Simulation summary

rock-salt SrTe (space group Fm-3m), at 4 GPa
functional: LDA
volume: 32.2 Å³/atom

graphite (C) (space group P63/mmc), +0.5% biaxial strain in the (0001) plane
functional: GFN1-xTB (tight binding)
volume: 8.6 Å³/atom
lab value: unstrained C (P63/mmc): volume = 8.82 Å³/atom (diffraction)

CoPtCuAl3 (space group P4mm)
functional: PET-OMat-S (machine-learned potential)
volume: 13.2 Å³/atom

InAlP₂ (space group #156), -1.5% biaxial strain parallel to (0001)
functional: GFN1-xTB (tight binding)
volume: 23.3 Å³/atom